DFT results

crystal	space group	case	experiment	method	remark	result
NaCrSe2 (sodium chromium selenide)	#166	-	ordered moment = 2.3 μB (for Cr, neutron diffraction)	DFT (LDA)	-	largest spin moment on one atom 2.952 μB
Cu5CoSn2	Pmm2	at 2.5 GPa	-	PET-OMat-S (machine-learned potential)	-	volume 14 Å³/atom
ReGe2 (rhenium germanide)	#139	-	-	DFT-r2SCAN	without LO-TO splitting	highest zone-center phonon frequency 256 cm-1
Nb2SSe3	P3m1	-	-	DFT (LDA)	-	density of states within about 0.2 eV of the Fermi level 0.921 states/eV per atom
ordered CuGa0.5Al0.5O2	#10	-	CuGa0.5Al0.5O2 (alloy, R-3m): band gap = 2.84 eV (optical absorption)	PBE+U	-	computed band gap 1.5 eV
ordered Zr0.5Hf0.5O2	#123	at 10 GPa	-	MACE-MPA-0 (machine-learned potential)	without LO-TO splitting	highest zone-center phonon frequency 693 cm-1
intermetallic InCu2	#164	-	-	DFT-PBEsol	-	volume 15 Å³/atom
MoSe2 (molybdenum selenide)	-	free-standing 2D crystal, in-plane strain: -1%, biaxial	-	Stillinger-Weber (force field)	without LO-TO splitting	highest zone-center phonon frequency 403 cm-1
ordered Ta0.5Nb0.5S1.5Se0.5	#156	-	-	PET-OMat-S (machine-learned potential)	doubtful: it includes the strain energy of another functional's geometry	formation energy -1.0 eV/atom
Sr2CuTeO6	#225	-	Sr2CuTeO6 (I4/m): volume = 12.49 Å³/atom (diffraction)	DFT-PBE	-	volume 13 Å³/atom
ordered MgS0.5Se0.5	#160	-	-	DFT-PBE	doubtful	lowest optical phonon at the zone centre (negative if imaginary) 70.01 cm⁻¹
V3InN4 (vanadium indium nitride)	#221	-	-	WC	not the ground state	computed band gap 0.0 eV